La6In2Sb (space group P-62m)
functional: r²SCAN
volume: 34.9 Å³ per atom

hexagonal CePO$_{4}$
functional: r2SCAN+U
volume: 15.9 Å³ per atom
measured: CePO4 (P21/c): volume = 12.50 Å³/atom (diffraction)

Mg$_{18}$Al$_{11}$ (space group Cm)
functional: r²SCAN
volume: 20.0 Å³ per atom

BaAuAl$_{2}$ (space group Cmcm)
functional: r²SCAN
volume: 25.4 Å³ per atom

KNaZnO2 (space group C2/c)
functional: r²SCAN
volume: 14.9 Å³ per atom
measured: KNaZnO2 (P21/c): volume = 15.13 Å³/atom (diffraction)

C17H13CuIN3S (space group P-1)
functional: r2SCAN+rVV10
volume: 11.3 Å³ per atom

C$_{10}$H$_{8}$Br$_{2}$N$_{2}$Pb (space group C2/c)
functional: r2SCAN+rVV10
volume: 13.2 Å³ per atom
measured: volume = 13.90 Å³/atom (293 K, diffraction)

Mg$_{4}$ZnGa$_{2}$ (space group R$\bar{3}$m)
functional: r²SCAN
volume: 19.8 Å³ per atom

TaCoNi$_{4}$ (space group F$\bar{4}$3m)
functional: r²SCAN
volume: 11.7 Å³ per atom

Ba2Au6ZnAl (space group R-3m)
functional: r²SCAN
volume: 24.3 Å³ per atom

Rb$_{3}$Pa$_{2}$NpTe$_{6}$ (space group C2/m)
functional: r2SCAN+rVV10
volume: 37.6 Å³ per atom

Sr$_{11}$Mg$_{2}$Si$_{10}$ (space group C2/m)
functional: r²SCAN
volume: 28.1 Å³ per atom

ScTiCuGa (space group F$\bar{4}$3m)
functional: r²SCAN
volume: 16.5 Å³ per atom

Ba$_{2}$CaBi$_{2}$ (space group Ibam)
functional: r2SCAN+rVV10
volume: 43.3 Å³ per atom

Sr(H2S)(SH)2 (space group Pmc21)
functional: r2SCAN+rVV10
volume: 16.9 Å³ per atom

MnFe4B2P (space group I4/mcm)
functional: r²SCAN
volume: 9.8 Å³ per atom

LiSr$_{3}$In$_{2}$ (space group P$\bar{3}$m1)
functional: r²SCAN
volume: 34.2 Å³ per atom

Ac$_{2}$NI$_{3}$ (space group C2/m)
functional: r2SCAN+rVV10
volume: 36.2 Å³ per atom

Pb$_{2}$GeSbS$_{5}$ (space group Cmc2$_{1}$)
functional: r2SCAN+rVV10
volume: 24.0 Å³ per atom

NaSn$_{2}$Cl$_{5}$ (space group Pnnm)
functional: r2SCAN+rVV10
volume: 26.1 Å³ per atom

Ba7PS5 (space group Cmcm)
functional: r2SCAN+rVV10
volume: 34.2 Å³ per atom

Li$_{2}$AcUF$_{8}$ (space group I$\bar{4}$)
functional: r2SCAN+U
volume: 14.2 Å³ per atom

La$_{2}$Pd$_{5}$Ge$_{2}$ (space group P4/mmm)
functional: r²SCAN
volume: 19.1 Å³ per atom

ZrNi$_{4}$Ga$_{2}$Al (space group R$\bar{3}$m)
functional: r²SCAN
volume: 13.2 Å³ per atom

Hf$_{3}$AlCN (space group P$\bar{3}$m1)
functional: r²SCAN
volume: 14.7 Å³ per atom

ordered MnCoGe$_{0.25}$Si$_{0.75}$ (space group Pm)
functional: r²SCAN
volume: 12.2 Å³ per atom

GaH4Br (space group P1)
functional: r2SCAN+rVV10
volume: 17.4 Å³ per atom

RbIrF$_{6}$ (space group P$\bar{1}$)
functional: r²SCAN
volume: 15.8 Å³ per atom

Sr$_{2}$AuGaN (space group P2$_{1}$/m)
functional: r²SCAN
volume: 23.6 Å³ per atom

ordered LaGa$_{1.5}$Al$_{1.5}$ (space group Pm)
functional: r²SCAN
volume: 22.0 Å³ per atom

Zr2IrAs (space group P21/m)
functional: r²SCAN
volume: 19.1 Å³ per atom

Ti$_{10}$VBi$_{5}$ (space group I422)
functional: r²SCAN
volume: 19.4 Å³ per atom